DFT results

We ran HSEsol on tausonite (strontium titanium trioxide) and found that its calculated band gap is 3.2 eV. In experiments on it, the band gap is 3.2 eV (cubic perovskite).

When monoclinic RbSb2 (C2/m) is calculated with r2SCAN, the lattice parameter along the a axis is 14.08 angstrom, the b-axis lattice constant is 4.203 angstrom, the lattice constant c is 8.717 angstrom, the crystallographic density Dx is 4.388 g/cm^3, the avg. NN distance rNN is 3.177 angstrom and the lattice angle β of the conventional cell is 105.2 deg. Experiment gives it a = 14.03, b = 4.14, c = 8.557 Å (single crystal, single-crystal X-ray diffraction, on the paper's own axes).

We ran rigid-ion Morse (force field) on hexagonal MgZnO2 (P-6m2) ((10-10) plane strained biaxially by -0.75%) and found that its strain-induced change in total energy is 0.606 meV/atom and its average of the two in-plane principal stresses (tension taken as positive) is -1.185 GPa.

We ran GLLB-SC on monoclinic Sb2AsPO10 (C2) (uniaxial strain ∥ [001]: +1.5%) and found that its calculated band gap is 4.2 eV.

We ran PBE on spinel copper cobaltite ((001) plane strained biaxially by +0.8%) and found that its maximum local spin moment is 0.267 μB, its strain-induced change in total energy is 0.524 meV/atom and its average of the two in-plane principal stresses (tension taken as positive) is 1.287 GPa.

We ran PBE on InAlAs2 (P3m1) and found that its Debye temperature (elastic) is 288.1 K.

When tetragonal MnAu2 (I4/mmm) ((001) plane strained biaxially by +1.6%) is calculated with PBEsol, the lattice parameter along the a axis is 3.392 angstrom, the lattice constant c is 8.486 angstrom, the crystallographic density Dx is 15.27 g/cm^3, the avg. NN distance rNN is 2.757 angstrom, the minimum distance from Au to its nearest neighbors is 2.752 angstrom and the distance from Au to its farthest first-shell neighbor is 2.867 angstrom. In experiments on unstrained MnAu2 (body-centred tetragonal, I4/mmm), the density is 15.33 g/cm³ (powder, Debye-Scherrer X-ray diffraction). In experiments on unstrained MnAu2 (MoSi2 type, I4/mmm), a = 3.37 Å.

When a sheet of AuBr is calculated with PBEsol, the EA is 3.2 eV.

We ran HSE06@PBE on Be3ZnO4 (Amm2) (+2.25% uniaxial strain along [010]) and found that its calculated minimum direct band gap is 5.388 eV.

We ran LAK on trigonal Li2MnN2 (P-3m1) (uniaxial strain ∥ [1-100]: +1.5%) and found that its atomic volume is 8 Å3/atom.

When orthorhombic Na2SrCdSb2 (Pmc2_1) is calculated with r2SCAN, the atomic volume is 30 Å3/atom.

We ran HSE06@PBE on SnGe3Si2N8 (Pm) (+1% biaxial strain in the (001) plane) and found that its calculated band gap is 3.8 eV.